{"compound": "NaAgCl2", "space_group": "P4/mmm, No. 123", "system": "+2.4% biaxial strain parallel to (110), zero out-of-plane strain", "method": "GGA-PBE", "calculated band gap [eV]": 1.30}
{"compound": "cubic perovskite PbSnO3", "system": "relaxed from Pmmm", "method": "GGA-PBE", "calculated band gap [eV]": 0.51, "experimental value": "PbSnO3 (Fd-3m): band gap 2.8 eV (powder, UV-vis diffuse reflectance)"}
{"compound": "cubic MgZrF6", "system": "at 20 GPa", "method": "GGA-PBEsol", "calculated band gap [eV]": 7.37}
{"compound": "half-Heusler NbCoSb", "space_group": "F-43m, No. 216", "system": "ε_biax = +2.4% in the (001) plane", "method": "r²SCAN", "calculated band gap [eV]": 0.00}
{"compound": "CsO", "space_group": "Immm, No. 71", "system": "under uniaxial strain of +3% in the [001] direction", "method": "HSE06@PBE", "calculated band gap [eV]": 3.44}
{"compound": "AgCuIn4", "space_group": "I422, No. 97", "system": "under uniaxial strain of +3% in the [001] direction", "method": "r²SCAN", "calculated band gap [eV]": 0.00}
{"compound": "AlNO4", "space_group": "P3121, No. 152", "method": "GGA-PBE", "remark": "doubtful", "calculated band gap [eV]": 5.29}
{"compound": "PbSiP2", "space_group": "P3m1", "method": "GW (G0W0 from PBE)", "calculated band gap [eV]": 0.61}
{"compound": "SrPbZrTiO6", "space_group": "Pm, No. 6", "method": "PW91", "calculated band gap [eV]": 2.72}
{"compound": "SnGeSi2O8", "space_group": "Cmm2, No. 35", "system": "ε_biax = -2% in the (001) plane", "method": "HSE06@PBE", "calculated band gap [eV]": 4.72}
{"compound": "ordered Hf0.75Ti0.25O2", "space_group": "P-42m, No. 111", "system": "using the Hf3ZrO8 cell parameters", "method": "B3LYP", "calculated band gap [eV]": 5.24}
{"compound": "In2GaAl3P6", "space_group": "Cm", "method": "HSE06@PBE", "calculated band gap [eV]": 2.13}
{"compound": "PbZnSeTe", "space_group": "R3m, No. 160", "method": "LDA", "calculated band gap [eV]": 0.25}
{"compound": "WMoSSe3", "space_group": "P3m1, No. 156", "system": "ε_biax = +1% in the (0001) plane", "method": "PBE0@PBE", "calculated band gap [eV]": 1.81}
{"compound": "AuAgMg2", "space_group": "Fm-3m, No. 225", "method": "RPBE", "calculated band gap [eV]": 0.00}
{"compound": "La2BiAl3O9", "space_group": "Cmmm, No. 65", "method": "GGA-PBE", "calculated band gap [eV]": 3.04}
{"compound": "ScNbO4", "space_group": "P-4m2, No. 115", "method": "GW (G0W0 from PBE)", "calculated band gap [eV]": 3.00, "experimental value": "ScNbO4 (monoclinic wolframite-type, P2/c): band gap 4.8 eV (powder, UV-vis diffuse reflectance)"}
{"compound": "Cu2GaAlO4", "space_group": "P-3m1", "system": "+2.4% biaxial strain in the (0001) plane, other dimensions held", "method": "SCAN", "calculated band gap [eV]": 1.46, "experimental value": "unstrained CuAl0.5Ga0.5O2 (alloy, R-3m): band gap 2.84 eV (optical absorption)"}
{"compound": "BiSb3Te6", "system": "two-dimensional structure", "method": "GLLB-SC", "calculated band gap [eV]": 1.39}
{"compound": "MgZnO2", "space_group": "P3m1", "method": "r2SCAN+D4", "calculated band gap [eV]": 3.00, "experimental value": "MgZnO2 (alloy, P63mc): band gap 4.5 eV (film)"}
{"compound": "Zr2Ni2Ge3Si", "space_group": "Pm, No. 6", "system": "sheared by +3.6% between the [100] and [010] axes", "method": "PW91", "calculated band gap [eV]": 0.00}
{"compound": "YFeNi4N8", "space_group": "F-43m", "method": "PBE+rVV10L", "calculated band gap [eV]": 0.00}
{"compound": "ScLuAl2O6", "space_group": "P21/c, No. 14", "system": "at 3 GPa", "method": "HSE06", "calculated band gap [eV]": 4.88}
{"compound": "La2MnSiO6", "space_group": "P-1, No. 2", "method": "HSEsol", "remark": "not the ground state", "calculated band gap [eV]": 3.64}
{"compound": "NaCl-type YbSe", "system": "ε_biax = +2% in the (001) plane", "method": "TPSS", "remark": "4f levels left out", "calculated band gap [eV]": 2.04, "experimental value": "unstrained YbSe (Fm-3m): optical gap 1.5 eV (optical absorption)"}
{"compound": "Cs2Cd2Cl3Br3", "space_group": "Pmm2, No. 25", "method": "MS2", "calculated band gap [eV]": 1.56}
{"compound": "ordered Cd0.5Zn0.5O", "space_group": "P-4m2, No. 115", "method": "GGA-PBE", "remark": "doubtful: the gap is so narrow that the bands may be crossed or inverted", "calculated band gap [eV]": 0.14}
{"compound": "MgSiN2", "space_group": "R3m, No. 160", "system": "+3% biaxial strain parallel to (0001), zero out-of-plane strain", "method": "HSE06@PBE", "calculated band gap [eV]": 2.43, "experimental value": "unstrained MgSiN2 (Pna21): band gap 5.6 eV (X-ray emission and absorption)"}
{"compound": "TaNbW2S8", "space_group": "Pmm2", "system": "+4.5% biaxial strain in the (010) plane", "method": "GFN1-xTB (tight binding)", "calculated band gap [eV]": 0.00}
{"compound": "α-MoTe2", "system": "ε_biax = +3% in the (0001) plane", "method": "HSE06@PBE", "calculated band gap [eV]": 0.94, "experimental value": "unstrained MoTe2 (2H, P63/mmc): band gap 1.0 eV"}
{"compound": "NbMo3S8", "space_group": "Imm2, No. 44", "system": "ε_biax = +1.6% in the (010) plane", "method": "LDA", "calculated band gap [eV]": 0.00}
{"compound": "GeZn3O4", "space_group": "P4/mmm, No. 123", "system": "using the CdZn3O4 cell parameters", "method": "HSE06", "calculated band gap [eV]": 0.00}